Calculated properties

Calculations on α-O5SV (ferromagnetic (100) sheets with alternating magnetization) with PBE+U (remark: doubtful: it includes the strain energy of another functional's geometry) yield an energy relative to the ferromagnetic start of -1.17 meV per V atom.
With PBEsol, we obtain for FeSn2 (I4/mcm) (spins alternating (001) planes) a volume of 18 Å³ per atom. Experiment gives FeSn2 (I4/mcm) a volume of 18.97 Å³/atom (diffraction).